## A-La₂O₃(0001) surface, 12.1 Å slab
LDA (VWN) results
remark: doubtful: it includes the strain energy of another functional's geometry
specific surface energy: 1.0 J m-2

## MoReS2Se2 (P1), neutral Se vacancy (site 4 of 4), 24-atom cell
rev-vdW-DF2 results
remark: doubtful: the cells may differ in a second way, such as a distortion that only some of them made, so their differences needn't come from the stated change
average DOS within approximately ±0.4 eV of the Fermi level: 0.323 states/eV per atom

## MnFeNi (I4mm)
SevenNet-l3i5 (machine-learned potential) results
bulk elastic modulus: 371 GPa

## Cu(110) surface (Fm-3m, no. 225), 3.8 Å slab
EAM (force field) results
specific surface energy: 1.4 J m-2
lab value: Cu (Fm-3m): mean surface energy 1.72 J/m² (polycrystal)

## ordered Ga₀.₅Al₀.₅Bi(11-20) surface (P3m1, no. 156), 6.7 Å slab
RPBE results
calculated VBM–CBM gap: 0.2 eV

## rhombohedral perovskite LaAlO₃
DFT-PBEsol results
Hill shear modulus: 65.35 GPa
Hill-averaged Young's modulus: 176.5 GPa
stiffness matrix element C11: 305.4 GPa
stiffness matrix element C12: 179.6 GPa
stiffness matrix element C13: 97.09 GPa
stiffness matrix element C33: 407.6 GPa
lab value: C11 337 GPa (Brillouin scattering and ultrasound), C12 151 GPa (Brillouin scattering and ultrasound), C13 93 GPa (Brillouin scattering and ultrasound), C33 411 GPa (Brillouin scattering and ultrasound)

## Ge4Si3C3 (Cm)
DFT-PBEsol results
average DOS within approximately ±0.4 eV of the Fermi level: 0.191 states/eV per atom

## Se (Pbam), (110) surface, 7.2 Å film
r²SCAN+D4 results
remark: doubtful: it includes the strain energy of another functional's geometry
specific surface energy: 0.1 J m-2
lab value: Se (P3121): mean surface energy 0.291 J/m² (sessile drop)

## Zn₃Sn (Pmmn, no. 59)
DFT-r2SCAN results
remark: doubtful: it relaxed to a cell whose proportions differ from the given one's by over 8%
average DOS within approximately ±0.4 eV of the Fermi level: 0.318 states/eV per atom

## W₃Ge₂Si₄ (C2/m, no. 12)
DFT-PBE results
separation of the closest pair of atoms: 2.593 angstrom

## ordered Hf₀.₇₅Ti₀.₂₅N (Pm-3m, no. 221)
DFT-r2SCAN results
average DOS within approximately ±0.4 eV of the Fermi level: 0.353 states/eV per atom

## TaNO(001) surface (C2/m, no. 12), 12.8 Å slab
DFT-PBEsol results
electron affinity (EA): 4.5 eV

## NbReSi (P31m), Al substituting for Si (6-fold site), 1 in 9
DFT-r2SCAN results
ΔE_sub: 0.7 eV

## ScS, thin (001)-oriented layer, roughly 8 Å in thickness, outermost Sc sites occupied by In
DFT (LDA) results
work function φ: 4.5 eV

## Mo₂CoNi (Pmmm, no. 47)
DFT-PBEsol results
calculated VBM–CBM gap: 0.0 eV

## ordered GaP₀.₇₅As₀.₂₅ (R-3m, no. 166), substitutional Se impurity at the As site, 1 out of 4
PBE+D3 results
ΔE_sub: 0.3 eV